First-principles data

| Crystal | Symmetry | Case | Method | Remark | Result | measured |
|---|---|---|---|---|---|---|
| K2ScH5 | P4/mmm | with the lattice vectors of K2AlH5 | DSH | - | calculated band gap 5.03 eV | - |
| Y2OsPt3Si4 | P-4m2 | biaxial ε_∥ = -2.4%, (001) plane | r²SCAN | - | density of states within about 0.2 eV of the Fermi level 0.316 states/eV per atom; energy relative to the unstrained cell 16.74 meV/atom; mean in-plane stress, positive in tension -6.593 GPa | - |
| Nb2CrMn3Ni6 | C2/m | with the lattice vectors of Nb2CrMn3Ru6 | GGA-PBEsol | - | net moment 1.18 μB/atom | - |
| Cu3Se2 | Cmcm | - | PET-OMat-S (machine-learned potential) | without LO-TO splitting | top optical phonon 193 cm-1 | - |
| Ti3Fe2Ag | P4/mmm | - | EAM (force field) | without LO-TO splitting | top optical phonon 279 cm-1 | - |
| orthorhombic sodium fluoborate | - | - | GGA-PBEsol | - | volume 12.0 Å³/atom | volume = 12.11 Å³/atom (diffraction) |
| C18H4Cl4As4S4 | P-1 | P = 2 GPa | HSE06+D3(BJ) | - | volume 14.0 Å³/atom | - |
| SrHOCl | P6_3mc | biaxial ε_∥ = +2.25%, (11-20) plane | r²SCAN | - | volume 19.1 Å³/atom | - |